Simulation summary

Compound & Symmetry & Theory & Result & measured \\
\hline
Ba8B12S7 & P4/mmm & r2SCAN+rVV10 & total magnetic moment per atom 0.00 μ_B/atom & - \\
Be2TiO4 & R-3 & HSE06 hybrid DFT & computed minimum direct band gap 5.59 eV & - \\
monoclinic ordered MgCdHf$_{0.5}$Ti$_{0.5}$Pd$_2$ & C2/m, monoclinic & r2SCAN meta-GGA & volume 17.4 A^3/atom & - \\
cubic ZrSe$_2$ & Fd-3m, cubic & HSE06 hybrid DFT & computed minimum direct band gap 0.66 eV; computed band-gap energy (incl. SOC) 0.48 eV; density 5.19 g/cm3; E$_{compound}$ − E$_{competing}$ phases 14 meV per atom & ZrSe2 (1T, P-3m1): band gap = 1.1 eV; ZrSe2 (P-3m1): smallest direct gap = 1.61 eV, density = 5.47 g/cm³ \\